DFT results

## Ba2ZrTiO6 (#25), at 6 GPa
DFT-PBE results
calculated bandgap: 2.45 eV
experimental value: Ba2ZrTiO6 (alloy, Pm-3m) at ambient pressure: band gap = 3.3 eV (diffuse reflectance)

## CaMgZnN2 (P2/c), on the lattice of SrMgZnN2
DFT-PBE results
average distance from each atom to its closest neighbor: 2.244 Å
d_avg (Ca site to first-shell neighbours): 2.800 Å

## BaPtBi (#198)
PET-OMat-S (machine-learned potential) results
average volume per atom: 33.2 Å³/atom

## Cu2InAlO4 (#10)
DFT (LDA) results
me*: 0.57 m_e